Computed values

We ran PBEsol on RuCu in Pm-3m (on the lattice of NiCu) (remark: without LO-TO splitting) and found that its highest optical phonon frequency at Γ is 339 cm⁻¹.

We ran PET-MAD-S 1.6+D3(BJ) (machine-learned potential) on Hg3S2Se in R3 (remark: without LO-TO splitting) and found that its highest optical phonon frequency at Γ is 273 cm⁻¹.

When Sc2MgO4 in R3m is calculated with PBEsol (remark: without LO-TO splitting), the highest optical phonon frequency at Γ is 650 cm⁻¹.

We ran PBE on cubic boron arsenide (-2.4% biaxial strain in the (001) plane, other dimensions held) (remark: without LO-TO splitting) and found that its highest optical phonon frequency at Γ is 713 cm⁻¹. When unstrained BAs (zinc blende, F-43m) is measured, the highest zone-centre phonon is 697.7 cm⁻¹ (single crystal, Raman spectroscopy).

When beta-hafnium nitride chloride (+1.6% biaxial strain in the (0001) plane) is calculated with PBE+D3(BJ) (remark: without LO-TO splitting), the highest optical phonon frequency at Γ is 614 cm⁻¹. In the lab, unstrained HfNCl (R-3m) shows a highest zone-centre phonon of 633 cm⁻¹ (Raman spectroscopy).

When 1T-hafnium diselenide in P-3m1 (+1% biaxial strain in the (0001) plane) is calculated with vdW-DF2 (remark: without LO-TO splitting), the highest optical phonon frequency at Γ is 191 cm⁻¹.

When GeSnO3 in Amm2 is calculated with MACE-MPA-0 (machine-learned potential) (remark: without LO-TO splitting), the highest optical phonon frequency at Γ is 671 cm⁻¹.

When rock-salt lead(II) telluride in Fm-3m is calculated with LDA (remark: without LO-TO splitting), the highest optical phonon frequency at Γ is 49 cm⁻¹. In the lab, PbTe (Fm-3m) shows a highest zone-centre phonon of 18 cm⁻¹ (rock salt, 5 K, optical spectroscopy).

When LiAg2H6 in P321 is calculated with SevenNet-0 (machine-learned potential) (remark: doubtful: it relaxed to a cell whose proportions differ from the given one's by over 8%; without LO-TO splitting), the highest optical phonon frequency at Γ is 2036 cm⁻¹.

We ran LDA on cubic argentous oxide in Pn-3m (remark: without LO-TO splitting) and found that its highest optical phonon frequency at Γ is 604 cm⁻¹. As measured, it has a highest zone-centre phonon of 540 cm⁻¹ (powder, 300 K, far-infrared absorption).

We ran PBEsol on trinickel silicide in Pm-3m (remark: without LO-TO splitting) and found that its highest optical phonon frequency at Γ is 339 cm⁻¹.

We ran PET-OMat-S (machine-learned potential) on TiSi in F-43m (at 12 GPa) (remark: without LO-TO splitting) and found that its highest optical phonon frequency at Γ is 388 cm⁻¹.

We ran PET-OMAD-S (machine-learned potential) on In3Al2BN6 in Cm (remark: without LO-TO splitting) and found that its highest optical phonon frequency at Γ is 830 cm⁻¹.

We ran LDA on PbFCl-type zirconium oxysulfide (+2% biaxial strain in the (001) plane, other dimensions held) (remark: without LO-TO splitting) and found that its highest optical phonon frequency at Γ is 546 cm⁻¹.

We ran PET-MAD-S 1.6 (machine-learned potential) on B1 zirconium mononitride (-1% biaxial strain in the (001) plane) (remark: without LO-TO splitting) and found that its highest optical phonon frequency at Γ is 499 cm⁻¹.

When BaSrBiCl in P4/mmm is calculated with PET-OMat-S (machine-learned potential) (remark: without LO-TO splitting), the highest optical phonon frequency at Γ is 114 cm⁻¹.

We ran LDA on zirconium silicon telluride in P4/nmm (+1% biaxial strain in the (100) plane, other dimensions held) (remark: without LO-TO splitting) and found that its highest optical phonon frequency at Γ is 335 cm⁻¹.

We ran MACE-MPA-0 (machine-learned potential) on Hf4CdAlC2 in P-6m2 (remark: without LO-TO splitting) and found that its highest optical phonon frequency at Γ is 450 cm⁻¹.

When zinc-blende InSb in F-43m (+2% biaxial strain in the (001) plane) is calculated with PBE (remark: without LO-TO splitting), the highest optical phonon frequency at Γ is 163 cm⁻¹. As measured, unstrained InSb (F-43m) has a highest zone-centre phonon of 184.8 cm⁻¹.

When Fe2CoNi5 in P4/mmm is calculated with PET-OMat-S (machine-learned potential) (remark: without LO-TO splitting), the highest optical phonon frequency at Γ is 279 cm⁻¹.

When Cs2Nb2I3Br3 in Amm2 (+0.5% biaxial strain in the (001) plane) is calculated with LDA (remark: without LO-TO splitting), the highest optical phonon frequency at Γ is 294 cm⁻¹.

We ran PBEsol on bismuthyl bromide in Pnma (+2.25% biaxial strain in the (001) plane) (remark: without LO-TO splitting) and found that its highest optical phonon frequency at Γ is 480 cm⁻¹.

When PZT 50/50 in P4mm (+1.2% biaxial strain in the (001) plane) is calculated with r2SCAN+rVV10 (remark: without LO-TO splitting), the highest optical phonon frequency at Γ is 806 cm⁻¹.

We ran PET-OMat-S (machine-learned potential) on NiAs-type nickel(II) telluride (-2% uniaxial strain along [0001]) (remark: without LO-TO splitting) and found that its highest optical phonon frequency at Γ is 214 cm⁻¹.

We ran SevenNet-l3i5 (machine-learned potential) on ordered Ge1.5Si1.5N4 in C2 (remark: without LO-TO splitting) and found that its highest optical phonon frequency at Γ is 894 cm⁻¹.

We ran PET-OMat-S (machine-learned potential) on InGaPAs in P-4m2 (-1.2% biaxial strain in the (110) plane) (remark: without LO-TO splitting) and found that its highest optical phonon frequency at Γ is 332 cm⁻¹.

When W2CoAl5 in P4/mmm is calculated with MACE-MPA-0 (machine-learned potential) (remark: without LO-TO splitting), the highest optical phonon frequency at Γ is 348 cm⁻¹.

When ordered Sc0.75Al0.25N in Pmmm (+0.75% biaxial strain in the (100) plane) is calculated with r²SCAN (remark: without LO-TO splitting), the highest optical phonon frequency at Γ is 694 cm⁻¹.

We ran PET-OMAD-S (machine-learned potential) on WO3 in Pm-3m (-3% uniaxial strain along [110]) (remark: without LO-TO splitting) and found that its highest optical phonon frequency at Γ is 634 cm⁻¹.

We ran PBEsol on Li2O in Fm-3m (+2.4% biaxial strain in the (001) plane) (remark: without LO-TO splitting) and found that its highest optical phonon frequency at Γ is 541 cm⁻¹. As measured, unstrained Li2O (antifluorite, Fm-3m) has a highest zone-centre phonon of 520 cm⁻¹ (powder, Raman spectroscopy).

We ran PBE on titanium orthosilicate in Cmmm (+1% uniaxial strain along [001]) (remark: without LO-TO splitting) and found that its highest optical phonon frequency at Γ is 824 cm⁻¹.

When PbSi2C3 in P3m1 (at 3 GPa) is calculated with PET-OMat-S (machine-learned potential) (remark: without LO-TO splitting), the highest optical phonon frequency at Γ is 869 cm⁻¹.